DFT results

DFT (PBE) predicts that Al3B5As8 (Pm) has a formation energy from the elements of 0.12 eV per atom.

DFT (PBEsol) gives Cd1 Mg2 O4 Zn1 (No. 123) (biaxial ε_∥ = +1.5%, (001) plane) an atomic volume of 10.8 Å³/atom.

PBE+U gives ordered Hf0.75Zr0.25O2 (No. 221) a hole effective mass m_h* harmonically averaged over directions of 0.719 m_0.

PBE+D3(BJ) predicts that Mo2 Nb1 Re1 S8 (No. 187) (biaxial ε_∥ = -1.5%, (0001) plane) has a unit-cell parameter a of 3.153 Å, a c-axis lattice parameter of 23.83 Å, a mass density of 5.886 g cm⁻³, an average nearest-neighbor distance of 2.406 Å, a min. Mo–1NN distance of 2.398 Å and a longest Mo bond length in the first coordination shell of 2.403 Å.

In the lab, CrB (Cmcm) shows a = 2.972, b = 7.865, c = 2.93 Å (powder, X-ray diffraction, on the paper's own axes). In the lab, unstrained CrB (Cmcm) shows a density of 6.2 g/cm³ (single crystal). DFT (r2SCAN) predicts that orthorhombic chromium monoboride (uniaxially strained by -1% along [010]) has a unit-cell parameter a of 2.912 Å, a lattice parameter b of 7.716 Å, a c-axis lattice parameter of 2.906 Å, a mass density of 6.388 g cm⁻³, an average nearest-neighbor distance of 1.958 Å and a min. B–1NN distance of 1.768 Å.

DFT (r2SCAN) gives Al1 O6 Sc1 Y2 (No. 187) a formation energy from the elements of -3.69 eV per atom.

PBE+D3 predicts that Ga2AlB3As6 (P3m1) has a DOS within ~0.4 eV of E_F of 0.400 states/eV per atom.

DFT (PBEsol) predicts that a two-dimensional structure of Nb1 S4 V1 has a vacuum work function of 6.03 eV.

DFT (PBE) gives As4 Mo1 Nb1 (No. 8) a formation energy from the elements of -0.38 eV per atom.

Measurements on LiNbO3 (R3c) find a smallest direct gap of 3.9 eV (single crystal, 298 K, direct transition). revPBE predicts that ilmenite lithium metaniobate has a calculated smallest direct gap of 3.875 eV.

In experiments on GaN (P63mc), the density is 6.087 g/cm³. rev-vdW-DF2 gives gallium mononitride (GaN) (No. 194) a mass density of 4.397 g cm⁻³, an average nearest-neighbor distance of 1.849 Å, a unit-cell parameter a of 3.203 Å and an average of the 3 shortest interatomic distances from the Ga site of 1.849 Å.

DFT (PBEsol) predicts that Cr1 Ge1 Se1 Te1 (No. 160) has a net magnetization of 1.00 Bohr magnetons per atom.

When Te (P3121) is measured, the volume is 34.00 Å³/atom (diffraction). PBE+D3(BJ) predicts that Te (C2/m) has an atomic volume of 31.7 Å³/atom.

PBEsol+U gives sodium chromium oxide (NaCrO2) (No. 12) (uniaxially strained by +3% along [001]) a net magnetization of 0.00 Bohr magnetons per atom.

SevenNet-l3i5 (machine-learned potential) gives Na1 O6 Sc1 Zr2 (No. 121) a lowest q = 0 optical phonon frequency ν_opt (minus sign if imaginary) of -225.5 1/cm.

revPBE gives O6 Pb1 Sr1 Ti2 (No. 38) a formation energy from the elements of -2.70 eV per atom.

MACE-MPA-0 (machine-learned potential) gives orthorhombic tridymite (silicon(IV) oxide) (No. 20) (uniaxially strained by +3% along [010]) a strain-induced change in total energy of 2.923 meV atom⁻¹ and a σ_uniaxial (tensile > 0) of 1.984 GPa.

rigid-ion Morse (force field) predicts that Zn2SnSiO6 (R3) has a single-crystal elastic constant C44 of 41.48 GPa and a ν_VRH of 0.313.

PBEsol+D3 gives a sheet of InS (remark: without LO-TO splitting) an ω_max(Γ) of 296 1/cm.

GW (G₀W₀@PBE) predicts that Al4AsP3 (P-43m) (-0.75% biaxial strain in the (111) plane) has a calculated band gap E_g of 1.87 eV.

DFT (PBE) gives NbTaV2Si4 (Pmmm) (on the lattice of HfTaV2Si4) a DOS within ~0.2 eV of E_F of 0.625 states/eV per atom.

DFT (PBE) gives cadmium thiochromite thiospinel (biaxial ε_∥ = +1.5%, (001) plane) a lowest q = 0 optical phonon frequency ν_opt (minus sign if imaginary) of 88.03 1/cm.

In experiments on SrZrO3 (Pnma), the volume is 13.79 Å³/atom (diffraction). DFT-LDA predicts that cubic SrZrO3 (Pm-3m) has an atomic volume of 13.8 Å³/atom.

Experimentally, BaSnO3 (Pm-3m) has a volume of 13.87 Å³/atom (diffraction). DFT (PBE) predicts that barium metastannate (BaSnO3) (No. 87) has an atomic volume of 17.6 Å³/atom.

DFT (PBE) gives Pd2 Rh1 (No. 12) (uniaxially strained by -1.5% along [100]) a DOS within ~0.2 eV of E_F of 1.978 states/eV per atom, a strain-induced change in total energy of 1.923 meV atom⁻¹ and a σ_uniaxial (tensile > 0) of -3.076 GPa.

DFT (PBEsol) predicts that La1 Pd2 Si2 (No. 139) has a formation energy from the elements of -0.99 eV per atom.

DFT-LDA predicts that a sheet of ZrS2 (+0.75% uniaxial strain along a shortest lattice vector) has a strain-induced change in total energy of 0.546 meV atom⁻¹ and a uniaxial stress as force per unit width (positive for tension) of 0.614 N/m.

DFT-LDA gives ordered AlSe0.75S0.25 (No. 156) (using the Ga4Se3S cell parameters) a hole effective mass m_h* harmonically averaged over directions of 0.405 m_0.

DFT (r2SCAN) gives perovskite SrTaNO2 (I4/mcm) (+1.5% biaxial strain in the (100) plane) a hole effective mass m_h* harmonically averaged over directions of 0.374 m_0, a strain-induced change in total energy of 7.811 meV atom⁻¹ and a half-trace of the in-plane stress tensor (compression negative) of 6.280 GPa.

WC gives Ti3HfCN3 (Amm2) (+2.25% biaxial strain in the (100) plane, other dimensions held) a DOS within ~0.2 eV of E_F of 0.391 states/eV per atom.

rSCAN predicts that Li1 Lu2 Na1 O4 (No. 119) (remark: doubtful: it includes the strain energy of another functional's geometry) has a formation energy from the elements of -3.10 eV per atom.

PBE0 gives ordered Mg0.5Cd0.5Te (No. 122) (+3% [001] uniaxial strain, lateral dimensions fixed) a calculated band gap E_g of 2.88 eV.